Fe2Co2Pt4Ni5 (Cm) was studied in r2SCAN meta-GGA, where its atomic volume equals 12.5 A^3/atom.
Within DFT (PBEsol), LuZn2Ga (Cmcm) is found to have a DOS within ~0.2 eV of E_F of 0.278 states/eV per atom.
Within WC, BaCa2Sn (Cmcm) (remark: doubtful: it includes the strain energy of another functional's geometry) is found to have an E_form of -0.49 eV per atom.
SnReS4 (C2/m) (under 2 GPa) was studied in HISS, where its largest atomic spin magnetic moment equals 1.978 μ_B.
GeAs4STe6 (P-3m1) was studied in rev-vdW-DF2, where its calculated E_gap equals 0.31 eV.
Within rigid-ion Morse (force field), barium zirconate (R-3) is found to have a shear modulus (VRH average) of 41.37 GPa, an E_VRH of 109.7 GPa, a C11 of 184.4 GPa, a C12 of 98.81 GPa, a C13 of 65.99 GPa and a C33 of 135.6 GPa. As measured, BaZrO3 (Pm-3m) has a shear modulus of 103 GPa and a Young's modulus of 243 GPa.
Within DFT-LDA, Hf3Pt2NiAl3 (P-62m) is found to have a DOS within ~0.2 eV of E_F of 0.296 states/eV per atom.
Within HSE06 hybrid DFT, ScAu6Zn (P4/mmm) is found to have an atomic volume of 17.5 A^3/atom.